Computed values

Task: estimate the MS2 result for TlPbI₃ (thallium lead iodide) in Cmcm.
Answer: volume 41.1 Å³/atom
Measurements on it find a volume of 40.81 Å³/atom (diffraction).